Calculated properties

At the PET-OMAD-S (machine-learned potential) level, HfNb2Si6 (space group C222) shows a formation energy from the elements of -0.63 eV atom⁻¹.
At the WC level, Na2PdC2 (space group P-3m1) shows an average volume per atom of 18.1 Å³/atom.
At the DFT-PBEsol level, YAlO3 (yttrium aluminum oxide) (space group R-3c) shows an energy per atom referenced to the Pm-3m structure of -104.7 meV atom⁻¹.
At the DFT-r2SCAN level, SnMgS2 (tin magnesium sulfide) (space group P-6m2) (remark: doubtful: it includes the strain energy of another functional's geometry) shows a formation energy from the elements of -0.78 eV atom⁻¹.
At the PBE0 level, wurtzite HgS shows a calculated lowest direct bandgap of 1.091 eV. Measurements on HgS (hexagonal, P3121) find a band gap of 2.0 eV (300 K).
According to DFT-r2SCAN, ErVC2 (erbium vanadium carbide) (space group R-3m) has a calculated band-gap energy of 0.00 eV.
At the DFT-PBEsol level, HfZrSi2O8 (space group I-4m2) shows a calculated lowest direct bandgap of 5.146 eV.
According to DFT (LDA), 1T-NbSe2 ((0001) in-plane biaxial strain of -1.5%) has an average volume per atom of 19.7 Å³/atom. In experiments on unstrained NbSe2 (P-6m2), the volume is 22.24 Å³/atom (diffraction).
At the PBE+D3(BJ) level, chalcopyrite ZnGeAs2 (space group I-42d) (uniaxial [001] strain of -3%) shows an average volume per atom of 22.4 Å³/atom. Experiment gives unstrained ZnGeAs2 (I-42d) a volume of 22.40 Å³/atom (diffraction).
According to DFT-PBEsol, FeNi3B2 (iron nickel boride) (space group Fmm2) (uniaxial [010] strain of +1%) (remark: not the ground state) has an average volume per atom of 8.6 Å³/atom.
According to DFT-r2SCAN, In4Si3O12 (space group I-43d) (remark: doubtful: it includes the strain energy of another functional's geometry) has a formation energy from the elements of -2.25 eV atom⁻¹.
According to PBE+D3(BJ), MoReP2Cl2 (space group Cm) ((100) in-plane biaxial strain of -3%) has an average volume per atom of 16.8 Å³/atom.